As measured, NiGe (Pnma) has a volume of 13.40 Å³/atom (diffraction). Calculations on NiGe (P2<sub>1</sub>3) with MACE-MPA-0 (machine-learned potential) yield a volume of 13.0 Å³/atom. Calculations on SrCaSn<sub>2</sub>O<sub>6</sub> (Amm2) with DFT-HSE06 yield a volume of 12.7 Å³/atom. Calculations on ScRhPdCu (Pmmm) with vdW-DF3-opt1 yield a volume of 14.4 Å³/atom. With DFT (LDA), we obtain for InGa3Al2P6 (Pmm2) a volume of 20.6 Å³/atom. Measurements on LiZnP (F-43m) find a volume of 16.08 Å³/atom (diffraction). Calculations on LiZnP (P4/nmm) with DFT-r2SCAN yield a volume of 15.9 Å³/atom. Experiment gives unstrained Li2O (Fm-3m) a volume of 8.23 Å³/atom (diffraction). With rigid-ion Morse (force field), we obtain for Li2O (Fm-3m) (-1.5% biaxial strain in the (110) plane) a volume of 8.1 Å³/atom. With PET-MAD-S 1.6 (machine-learned potential), we obtain for Fr<sub>6</sub>Se<sub>2</sub>IBr (P-6m2) a volume of 59.6 Å³/atom. With HSE06+D3(BJ), we obtain for ordered Hf<sub>0.5</sub>Ti<sub>0.5</sub>Te<sub>2</sub> (P2/m) (at 4.5 GPa) a volume of 24.1 Å³/atom.